First-principles data

Co₂NiAl₃ [P4/mmm] by DFT-PBEsol → calculated bandgap energy 0.00 eV
IrRhPt₄Al₆ [I4/mmm] by DFT (r2SCAN) → density 12.08 g/cm3, average nearest-neighbor distance ⟨dNN⟩ 2.576 Å, lattice parameter along the a axis 4.094 Å, unit-cell parameter c 20.29 Å, average of the 8 shortest interatomic distances from the Ir site 2.587 Å
Al7P5As2 [R3m] by hybrid DFT (HSE06) → calculated minimum direct energy gap 2.967 eV
MoPd4 [R-3m] by rSCAN → calculated bandgap energy 0.00 eV
ScZrRuFe [F-43m] by MACE-MPA-0 (machine-learned potential) → cell volume per atom 16.5 Å³ per atom
AgCuTl₂Te₄ [I-4] by mTASK → calculated bandgap energy 0.00 eV
Ca₂SrTi₂O₇ [I4/mmm] by BEEF-vdW → conduction-band effective mass 0.65 m0
In₅Ga₂As₇ [I-4m2] by DFT-PBEsol (remark: without LO-TO splitting) → top zone-centre optical mode 247 cm-1
In₃Ga₂Al₂As₇ [R3m] by DFT (r2SCAN) → conduction-band effective mass 0.05 m0
AgIO₃ [R3m] by AM05 → calculated minimum direct energy gap 2.292 eV; vs expt.: AgIO3 (Pca21): band gap = 3.4 eV (approximate value)
MgZr₂C [R-3m] by DFT (r2SCAN) → ρλ along the c-axis 41.74 10⁻¹⁶ Ω m²
BaGa [C2/m] by SOGGA11 (remark: doubtful) → cell volume per atom 45.9 Å³ per atom
WTeCl₄ [P-1] by PET-OMAD-S+D3(BJ) (machine-learned potential) (remark: without LO-TO splitting) → top zone-centre optical mode 377 cm-1
CrPt3 [Pm-3m], on the lattice of CrAu3 by DFT-PBEsol → net magnetic moment μ 0.70 μB/atom; vs expt.: unstrained CrPt3 (Cu3Au type, Pm-3m): saturation moment per atom = 0.545 μB (0 K, ordered state)
BaMgAg₂V₂O₈ [P-3], uniaxial [1-100] strain of +2.25%, laterally clamped by HLE16 → calculated bandgap energy 3.46 eV
wurtzite AlN [P63mc] by BEEF-vdW → cell volume per atom 10.6 Å³ per atom; vs expt.: volume = 10.43 Å³/atom (diffraction)